Computed values

When SnS2 (P-3m1) is measured, the smallest direct gap is 2.88 eV (optical measurement) and the band gap is 2.1 eV (berndtite). We ran hybrid DFT (HSE06) on 2H-SnS₂ and found that its computed lowest direct bandgap is 2.74 eV and its computed Eg (with SOC) is 2.32 eV. We ran HSE06, as a correction to r2SCAN+rVV10 on the (110) surface of HgCd7Te8 (space group F-43m) and found that its HSE06 ionization potential is 5.65 eV and its EA (HSE06, most stable surface) is 4.26 eV.